Calculated properties

palladium(II) chloride (PdCl$_2$) (P2/m)
functional: HSE06+D3
volume: 24.9 Å3/atom
experiment: PdCl2 (Pnnm): volume 23.33 Å³/atom (diffraction)

Ba$_2$SbTe (C2/m)
functional: r²SCAN
volume: 42.2 Å3/atom